Calculated properties

Q: What does PBE give for hexagonal La2ZnSi3 (space group P6/mmm, #191)?
A: The cell volume per atom is 22 Å3/atom.

Q: What does PBEsol give for rhombohedral Fe2Ni3S2 (space group R-3m, #166)?
A: The cell volume per atom is 13 Å3/atom.

Q: What does HSE06 give for orthorhombic Ac3AlO6 (space group Cmc2_1, #36)?
A: The cell volume per atom is 17 Å3/atom.

Q: What does r2SCAN+U+rVV10 give for hexagonal RbVWBr6 (space group P-6m2, #187)?
A: The cell volume per atom is 34 Å3/atom.

Q: What does r2SCAN give for tetragonal La2Pt2Al (space group P4/mbm, #127)?
A: The cell volume per atom is 24 Å3/atom.

Q: What does r2SCAN give for Ni2O3 (space group R-3)?
A: The cell volume per atom is 9 Å3/atom.

Q: What does r2SCAN+U give for rhombohedral NaFe11O17 (space group R3m, #160)?
A: The cell volume per atom is 13 Å3/atom.

Q: What does r2SCAN give for orthorhombic Zn2PN3 (space group Imm2, #44)?
A: The cell volume per atom is 10 Å3/atom.

Q: What does r2SCAN give for cubic Hf6Rh16Si7 (space group Fm-3m, #225)?
A: The cell volume per atom is 15 Å3/atom.

Q: What does r2SCAN give for triclinic Co4F11 (space group P1, #1)?
A: The cell volume per atom is 14 Å3/atom.

Q: What does r2SCAN+U give for triclinic Li2VIO7 (space group P1, #1)?
A: The cell volume per atom is 11 Å3/atom.

Q: What does r2SCAN+rVV10 give for orthorhombic Ba2InS3Br (space group Amm2, #38)?
A: The cell volume per atom is 31 Å3/atom.

Task: estimate the r2SCAN result for FeSi2 (space group C2/m).
Answer: cell volume per atom 12 Å3/atom
Experiment gives FeSi2 (P4/mmm) a volume of 12.47 Å³/atom (diffraction).

Task: estimate the r2SCAN result for MnFe2C (space group Pnma).
Answer: cell volume per atom 10 Å3/atom

Task: estimate the r2SCAN result for orthorhombic Sr5CuF12 (space group Amm2, #38).
Answer: cell volume per atom 15 Å3/atom

Q: What does r2SCAN give for trigonal Sc6Mg2H11 (space group P3m1, #156)?
A: The cell volume per atom is 11 Å3/atom.

Task: estimate the PBE+U result for rhombohedral BaFeO3 (space group R3m, #160).
Answer: cell volume per atom 14 Å3/atom
Experiment gives it a volume of 13.08 Å³/atom (293 K, diffraction).

Task: estimate the PBEsol result for orthorhombic Er3Ni2Al2Si2 (space group Amm2, #38).
Answer: cell volume per atom 17 Å3/atom

Q: What does r2SCAN give for NaLi4NbO5 (space group P-1)?
A: The cell volume per atom is 10 Å3/atom.

Task: estimate the r2SCAN result for monoclinic K2Pt2In (space group C2/c, #15).
Answer: cell volume per atom 27 Å3/atom

Q: What does PBE give for tetragonal GdPaO4 (space group P4/mmm, #123)?
A: The cell volume per atom is 13 Å3/atom.

Task: estimate the r2SCAN result for orthorhombic CaGd2TlN (space group Imma, #74).
Answer: cell volume per atom 23 Å3/atom

Q: What does r2SCAN+U+rVV10 give for orthorhombic MoBrCl2 (space group Cmcm, #63)?
A: The cell volume per atom is 27 Å3/atom.

Task: estimate the r2SCAN result for orthorhombic LiV2O4 (space group Pmc2_1, #26).
Answer: cell volume per atom 10 Å3/atom
As measured, LiV2O4 (Fd-3m) has a volume of 10.00 Å³/atom (295 K, diffraction).